AlB5N6 in P3m1 by PBE+D3(BJ) => volume per atom 10 Å^3/atom
InGa4As5 in R3m, rhombohedral by DFT-LDA => volume per atom 23 Å^3/atom
Y2O3 in R-3c, rhombohedral by DFT (PBEsol) => volume per atom 14 Å^3/atom; vs experiment: Y2O3 (Ia-3): volume 14.91 Å³/atom (diffraction)
LaFeO3 in R-3c, rhombohedral, at 12 GPa by SevenNet-l3i5 (machine-learned potential) => volume per atom 12 Å^3/atom; vs experiment: LaFeO3 (Pnma) at ambient pressure: volume 12.14 Å³/atom (275 K, diffraction)
ZnSnO2 in P4mm, tetragonal by r2SCAN+rVV10 => volume per atom 17 Å^3/atom
cubic CsMnF3 by DFT (PBE) (remark: not the ground state) => volume per atom 17 Å^3/atom
SrPbTi2O6 in Pmm2 by AM05+U => volume per atom 12 Å^3/atom
cadmium thiogallate (CdGa2S4) by AM05 => volume per atom 23 Å^3/atom; vs experiment: volume 22.37 Å³/atom (diffraction)
ZrNbO4 in R-3m, rhombohedral, -2.25% uniaxial strain along [11-20] by PET-OMat-S (machine-learned potential) => volume per atom 11 Å^3/atom
Se in C2/m, at 1 GPa by PBE+D3 => volume per atom 22 Å^3/atom; vs experiment: Se (P21/c) at ambient pressure: volume 29.25 Å³/atom (150 K, diffraction)
BaZnSeTe in R3m, rhombohedral by PET-OMat-S (machine-learned potential) => volume per atom 31 Å^3/atom
Zn4S2SeTe in P3m1 by DFT (PBE) => volume per atom 23 Å^3/atom
InGaN2 in P3m1, trigonal by DFT (PBE) => volume per atom 14 Å^3/atom
WPtPd2Si4 in Pm by PET-OMat-S (machine-learned potential) => volume per atom 15 Å^3/atom
Sb4Se3Te3 in Pmn2_1, orthorhombic, +0.5% biaxial strain in the (010) plane by PET-MAD-S 1.6+D3(BJ) (machine-learned potential) => volume per atom 31 Å^3/atom
MnFe2Pd4Ni5 in Pmm2, orthorhombic, +1.2% biaxial strain in the (100) plane by MACE-MPA-0 (machine-learned potential) => volume per atom 13 Å^3/atom
Mg3ZnO4 in R-3m, rhombohedral by PET-MAD-S 1.6+D3(BJ) (machine-learned potential) => volume per atom 9 Å^3/atom
Ta3NbO10 in Amm2, orthorhombic by DFT (PBEsol) => volume per atom 17 Å^3/atom
WMo3Se6Te2 in P3m1 by rev-vdW-DF2 => volume per atom 22 Å^3/atom
NiSi in Fm-3m by GFN1-xTB (tight binding) => volume per atom 15 Å^3/atom; vs experiment: NiSi (Pnma): volume 12.10 Å³/atom (diffraction)
CoAl in R-3m, rhombohedral by WC => volume per atom 12 Å^3/atom
CdHgSe2 in P-4m2, tetragonal by SevenNet-0 (machine-learned potential) => volume per atom 30 Å^3/atom
cubic GaP by DFT-LDA => volume per atom 20 Å^3/atom; vs experiment: volume 20.24 Å³/atom (diffraction)
SnWO5 in Pmn21 by DFT (PBEsol) => volume per atom 14 Å^3/atom